Computed values

With PBE, we obtain for Hf₂TiO₆ (space group No. 71) (at 8 gigapascals) an atomic volume of 10.0 Å3/atom. Calculations on CoCu₂ (space group No. 225) with optB86b-vdW yield an average band velocity magnitude at EF of 1.464 10⁵ m/s, a spin polarization P close to the Fermi level of -79.13 % and a largest local spin magnetic moment μ_spin of 1.408 Bohr magnetons. Calculations on HfZrSSe3 (space group P3m1) (+0.75% biaxial strain in the (0001) plane) with PBE+D3(BJ) yield an a of 3.728 angstrom, a lattice parameter c of 11.92 angstrom, a crystallographic density Dx of 6.234 g/cm3, an average distance from each atom to its closest neighbor of 2.638 angstrom, a smallest first-neighbour distance of hafnium of 2.669 angstrom and a maximum first-shell Hf–neighbour separation r_max of 2.669 angstrom. Calculations on C54-TiSi₂ with PBE yield an atomic volume of 14.2 Å3/atom. When it is measured, the volume is 14.14 Å³/atom (diffraction). With PBE+D3(BJ), we obtain for α-LiAlO₂ (remark: without LO-TO splitting) a highest phonon wavenumber at q = 0 (without LO–TO splitting) of 719 cm-1. Calculations on SrMg₂N₂ (space group No. 99) with SevenNet-l3i5 (machine-learned potential) yield a ΔEf of -0.62 eV per atom. With rigid-ion Morse (force field), we obtain for Mg₂ZnO₃ (space group No. 164) ((0001) biaxial strain, ε = -1%) an energy relative to the unstrained structure of 1.989 meV per atom and a mean in-plane stress σ∥ (positive = tensile) of -2.958 GPa. With r2SCAN, we obtain for KAu₃S₂ (space group No. 12) a theoretical Eg of 1.51 eV.